Calculated properties

HSEsol predicts that La2RuP (Amm2) has a density of states within about 0.2 eV of the Fermi level of 0.521 states/eV per atom and a mean Fermi velocity of 4.005 10⁵ m/s. HSE06 gives FeB (Pnma) (lattice parameters set to VB values) (remark: doubtful) a lowest optical phonon at the zone centre (negative if imaginary) of 182.7 cm⁻¹. HSE06 predicts that K2InGaH4 (Amm2) has a highest zone-centre vibration of the computed cell of 1602 cm⁻¹ and an energy of mixing from KGaH2 and KInH2 in the Cmcm structure of 4.335 meV/atom. r2SCAN gives Ti3AsN2 (P63/mmc) (lattice parameters set to Ti3AuN2 values) (remark: doubtful: the average over energy may be far from the value at the Fermi level itself, and can even change the other way) a density of states within about 0.4 eV of the Fermi level of 0.616 states/eV per atom. HSE06 predicts that Cr2AlB (P63/mmc) (uniaxial strain ε = +1.6% along [11-20]) (remark: without LO-TO splitting) has a highest zone-center phonon frequency of 750 cm⁻¹. r2SCAN predicts that MgCd3Se3S (R3m) has a mean electronic relative permittivity of 5.564 and a long-wavelength refractive index (mean over directions) of 2.359. r2SCAN predicts that pseudowollastonite-type SrSiO3 (-1.6% biaxial strain parallel to (100)) has a calculated smallest direct gap of 5.447 eV. r2SCAN+D3(BJ) gives BaCu2O2 (I41/amd) ([001], [100] shear strain component = +6.75%) a calculated band gap of 1.54 eV. optB88-vdW gives BaInZn2Ge (Imm2) (remark: doubtful: it includes the strain energy of another functional's geometry) a formation energy of -0.39 eV per atom. PET-MAD-S 1.6 (machine-learned potential) predicts that NbV2C2 (R-3m) has a formation energy of -0.60 eV per atom. PBEsol predicts that Ca3Y2LuRh6 (Cmmm) has a volume of 19.1 Å³ per atom. r2SCAN predicts that SiGe (P-6m2) (P = 1.5 GPa) has a lattice constant a of 3.883 Å, a lattice constant c of 6.417 Å, a density of 3.992 g/cm³, a mean distance to the nearest neighbour of 2.367 Å, a shortest distance from Si to its first shell of neighbours of 2.352 Å and a longest distance from Si to its first shell of neighbours of 2.383 Å. optB86b-vdW predicts that SrAl4O7 (C2/c) has a calculated band gap of 3.86 eV. In the lab, SrAl4O7 (C2/c) shows an optical gap of 5.11 eV (powder, doped with 15% Dy3+, combustion synthesis, UV absorption). AM05 predicts that SnSiAs2 (I-42d) has a density of states within about 0.2 eV of the Fermi level of 0.122 states/eV per atom. HSE06 gives InSbGeTe4 (R3m) (-2% biaxial strain parallel to (0001)) a calculated smallest direct gap of 1.034 eV. PBEsol gives Ag7Cu (Fm-3m) (on the lattice of Pt7Cu) a resistivity at 300 K of 1.6 μΩ cm. PET-OMat-S (machine-learned potential) predicts that NbTi2InB (P4/mmm) has a shear modulus (Hill average) of 67.98 GPa, a Young's modulus (Hill average) of 174.8 GPa, an elastic constant C11 of 247.1 GPa, an elastic constant C12 of 73.12 GPa, an elastic constant C13 of 76.69 GPa and an elastic constant C33 of 278.6 GPa. mBEEF gives Cs2SrCdBr6 (Fm-3m) a volume of 39.1 Å³ per atom. HSE06 predicts that NbTa3 (Immm) (P = 8 GPa) has a volume of 17.4 Å³ per atom. PET-MAD-S 1.6 (machine-learned potential) predicts that HfZrRuZn (I4/mmm) has a volume of 17.6 Å³ per atom. LDA gives GaAl4P2As3 (I-4m2) a volume of 21.3 Å³ per atom. HSE06 predicts that Rb2LiYBr6 elpasolite (Fm-3m) has a calculated smallest direct gap of 5.370 eV. HSE06 gives α-cristobalite GeO2 (P41212) (uniaxial strain ε = +0.75% along [100]) a volume of 15.7 Å³ per atom. Experimentally, unstrained GeO2 (P42/mnm) has a volume of 9.23 Å³/atom (diffraction). GW (G0W0@PBE) predicts that KSrCO3F (P-6m2) (-3% biaxial strain parallel to (0001)) has a calculated band gap of 6.81 eV. Experimentally, unstrained KSrCO3F (P-6m2) has an optical gap of 6.36 eV (single crystal, UV transmission cut-off wavelength). r2SCAN gives HfAlB4 (P6/mmm) (periodic 1/1 multilayer) a volume of 9.2 Å³ per atom. r2SCAN gives Mg2HgZn2Se5 (R3m) (uniaxial strain ε = +1% along [11-20]) a calculated band gap of 1.00 eV. PBEsol gives CoNiB2 (Amm2) a density of states within about 0.2 eV of the Fermi level of 0.512 states/eV per atom, a mean Fermi velocity of 3.297 10⁵ m/s, a shear modulus (Hill average) of 138.9 GPa, a Young's modulus (Hill average) of 361.6 GPa, a Poisson's ratio (Hill average) of 0.301 and a longitudinal speed of sound in a polycrystal of 8.071 km/s. PBEsol predicts that NbWAu8 (Cmmm) has a density of states within about 0.2 eV of the Fermi level of 0.462 states/eV per atom, a shear modulus (Hill average) of 46.08 GPa, a Young's modulus (Hill average) of 128.0 GPa, a Poisson's ratio (Hill average) of 0.389, a longitudinal speed of sound in a polycrystal of 3.719 km/s and a transverse speed of sound in a polycrystal of 1.586 km/s. HSE12s gives LuFeO3 (R-3c) a largest spin moment on one atom of 4.291 μB. Experimentally, LuFeO3 (P63cm) has an ordered moment of 2.84 μB (for Fe, 6 K, neutron diffraction). PBEsol gives TiRuCN (P-3m1) a density of states within about 0.2 eV of the Fermi level of 0.639 states/eV per atom. LDA predicts that Cd3ZnTe4 (Amm2) (+3% uniaxial strain along [100], other dimensions held) has a calculated band gap of 0.36 eV. r2SCAN predicts that TiS (P63/mmc) (+4.5% shear strain between [11-20] and [1-100]) has a mean distance to the nearest neighbour of 2.463 Å, a shortest distance from S to its first shell of neighbours of 2.463 Å and a longest distance from S to its first shell of neighbours of 2.489 Å.